crystal, space group, theory, volume [Å³ per atom], lab value
CuInSe2, P-4m2, r2SCAN, 24.6, CuInSe2 (I-42d): volume 24.29 Å³/atom (diffraction)